| formula | symmetry | case | method | remark | result | measured |
|---|---|---|---|---|---|---|
| alpha-Mg2C3 | - | substitutional Pb impurity at the Mg site, site fraction 1/16 | r2SCAN0 | - | calculated widest gap near the Fermi level 2.942 eV; calculated gap between filled and empty levels 2.942 eV | - |
| orthorhombic YAlGeO5 | #55 | substitutional Si impurity at the Al site, site fraction 1/4 | r2SCAN0 | - | calculated widest gap near the Fermi level 4.758 eV; calculated gap between filled and empty levels 1.267 eV; net spin moment of the cell 1 μB; largest spin moment on one atom 0.085 μB | - |
| monoclinic BaCaGeS4 | #11 | - | GW (G₀W₀@r2SCAN) | - | calculated widest gap near the Fermi level 4.144 eV; calculated gap between filled and empty levels 4.144 eV | - |
| Mg2Cd5HgTe8 | Cm | Sb substituting for Te (site 4 of 6), 12.5% Sb | GGA-PBEsol | - | calculated widest gap near the Fermi level 0.675 eV; calculated gap between filled and empty levels 0.000 eV | - |
| monoclinic Rb2Ag2ZrSe2Te2 | #5 | substitutional Cs impurity at the Rb site, site fraction 1/8 | r²SCAN | - | calculated widest gap near the Fermi level 2.018 eV; calculated gap between filled and empty levels 2.018 eV | - |
| hexagonal GdInO3 | - | substitutional Ba impurity at the Gd site (site 2 of 2), site fraction 1/6 | HSE | - | calculated widest gap near the Fermi level 3.081 eV; calculated gap between filled and empty levels 0.000 eV; net spin moment of the cell 34 μB; largest spin moment on one atom 6.843 μB | - |
| monoclinic MgCd3Sn2O6 | #6 | substitutional Ge impurity at the Sn site (site 2 of 2), site fraction 1/8 | r2SCAN+D3(BJ) | - | calculated widest gap near the Fermi level 1.020 eV; calculated gap between filled and empty levels 1.020 eV | - |
| monoclinic GeSi5 | #13 | neutral Ge-on-Si antisite defect (site 1 of 3), supercell of 48 atoms | rev-vdW-DF2 | - | calculated widest gap near the Fermi level 0.510 eV; calculated gap between filled and empty levels 0.510 eV | - |
| cubic Tl3NbS4 | #217 | - | r2SCAN+SOC | - | calculated widest gap near the Fermi level 2.240 eV; calculated gap between filled and empty levels 2.240 eV | optical gap 2.5 eV (optical transmittance edge) |
| wolframite-type MgWO4 | #13 | substitutional Ge impurity at the W site, site fraction 1/8 | GGA-PBEsol | doubtful | calculated widest gap near the Fermi level 2.898 eV | MgWO4 (P2/c): optical gap 4.17 eV (at an unstated temperature, by ultraviolet–visible spectroscopy, on a sample made by solid-state reaction) |
| SrBi2S4 | Cmcm | As substituting for S (next to 4 Bi), 6.25% As | OFR2 | doubtful | calculated widest gap near the Fermi level 0.450 eV | - |
| MgCd2Te3 | Cm | neutral Te vacancy (site 5 of 6), 36-atom cell | DD-RSH-CAM | - | calculated widest gap near the Fermi level 2.023 eV; calculated gap between filled and empty levels 2.023 eV | - |
| monoclinic Sr2Sb2O2S3 | #12 | neutral O monovacancy, supercell of 27 atoms | GGA-PBEsol | - | calculated widest gap near the Fermi level 0.782 eV; calculated gap between filled and empty levels 0.782 eV | undoped Sr2Sb2O2S3 (P21/c): band gap 2.44 eV (powder, diffuse reflectance) |
| rhombohedral MgBe2Zn2S5 | #160 | - | r²SCAN | - | calculated widest gap near the Fermi level 3.340 eV; calculated gap between filled and empty levels 3.340 eV | - |
| tetragonal MgCd2HgTe4 | #121 | - | r2SCAN+D3(BJ) | - | calculated widest gap near the Fermi level 1.256 eV; calculated gap between filled and empty levels 1.256 eV | - |
| trigonal Mo2STe3 | #156 | neutral Te monovacancy (site 2 of 3), supercell of 24 atoms | MN15 | doubtful: the step to a band edge, which was taken from another method's bands, may not hold here | calculated widest gap near the Fermi level 1.994 eV; calculated gap between filled and empty levels 1.994 eV | - |
| SnGe4SiN8 | F-43m | neutral N vacancy (next to 3 Ge and 1 Sn), 28-atom cell | HSE | - | calculated widest gap near the Fermi level 2.144 eV; calculated gap between filled and empty levels 0.000 eV | - |
| Cd2Zn2S3Se | Amm2 | Hg substituting for Zn, 1 in 8 | r²SCAN | - | calculated widest gap near the Fermi level 1.373 eV; calculated gap between filled and empty levels 1.373 eV | - |
| monoclinic SnGe7Se3Te5 | #6 | neutral Ge monovacancy (site 4 of 7), supercell of 32 atoms | HLE16 | - | calculated widest gap near the Fermi level 0.733 eV; calculated gap between filled and empty levels 0.000 eV | - |
| trigonal Ba3ZrFe2O9 | #164 | substitutional S impurity at the O site (next to 2 Fe), 3.7% S-doped | HSE | doubtful: the cell isn't fully relaxed | calculated widest gap near the Fermi level 0.827 eV; calculated gap between filled and empty levels 0.827 eV; net spin moment of the cell 24 μB; largest spin moment on one atom 3.820 μB | - |
| tetragonal WO3 | #130 | - | r2SCAN0 | - | calculated widest gap near the Fermi level 3.358 eV; calculated gap between filled and empty levels 3.358 eV | WO3 (P21/c): band gap 2.6 eV (bulk) |
| cubic BAs | #216 | substitutional Au impurity at the B site, site fraction 1/27 | DD-r2SCANH | doubtful: the moment doesn't fit the electron count, so bands are partly filled on this k-mesh | calculated widest gap near the Fermi level 0.516 eV; calculated gap between filled and empty levels 0.000 eV; net spin moment of the cell 0.750 μB; largest spin moment on one atom 0.122 μB | undoped BAs (cubic (zinc blende), F-43m): band gap 1.82 eV (single crystal, 300 K, UV-visible absorption) |
| Cd5Zn2Te7 | R3m | - | HSE | - | calculated widest gap near the Fermi level 1.540 eV; calculated gap between filled and empty levels 1.540 eV | - |
| rhombohedral Ga4Al3N7 | #160 | substitutional O impurity at the N site (site 1 of 7), 14.3% O-doped | HSE | - | calculated widest gap near the Fermi level 1.428 eV; calculated gap between filled and empty levels 0.000 eV | - |
| orthorhombic Ca2GeO4 | #70 | - | PBEsol+D3 | - | calculated widest gap near the Fermi level 3.639 eV; calculated gap between filled and empty levels 3.639 eV | - |
| SnGe3SeTe3 | Pm | neutral Ge vacancy (site 2 of 3), 32-atom cell | HSE | - | calculated widest gap near the Fermi level 0.405 eV; calculated gap between filled and empty levels 0.000 eV | - |
| triclinic MgBi4O8 | #2 | neutral Bi monovacancy (site 2 of 3), supercell of 26 atoms | r²SCAN | - | calculated widest gap near the Fermi level 0.328 eV; calculated gap between filled and empty levels 0.000 eV | - |
| triclinic In5Al2Sb7 | #1 | - | HSE | - | calculated widest gap near the Fermi level 0.881 eV; calculated gap between filled and empty levels 0.881 eV | - |
| triclinic In2Ga2P3As | #1 | neutral Ga-on-In antisite defect (site 1 of 4), supercell of 32 atoms | HSE | - | calculated widest gap near the Fermi level 1.296 eV; calculated gap between filled and empty levels 1.296 eV | - |
| LiBaBi | P63/mmc | S substituting for Bi, 1 in 8 | HSE | - | calculated widest gap near the Fermi level 1.098 eV; calculated gap between filled and empty levels 0.000 eV | - |
| tetragonal Zn2SiO4 | #122 | - | RS-DDH | - | calculated widest gap near the Fermi level 5.745 eV; calculated gap between filled and empty levels 5.745 eV | Zn2SiO4 (willemite, R-3): band gap 5.4 eV |
| monoclinic Ti3SiO8 | #8 | neutral O monovacancy (site 3 of 8), supercell of 36 atoms | HSE | - | calculated widest gap near the Fermi level 2.840 eV; calculated gap between filled and empty levels 0.799 eV; net spin moment of the cell 2 μB; largest spin moment on one atom 0.660 μB | - |